At the r2SCAN+D3(BJ)-ATM level, MgLa2SnO6 (R-3) (under uniaxial strain of +2.4% in the [0001] direction) (remark: without LO-TO splitting) shows a top zone-centre optical mode of 680 cm⁻¹. Experiment gives unstrained MgLa2SnO6 (P21/c) a highest zone-centre phonon of 668.6 cm⁻¹ (powder, Raman).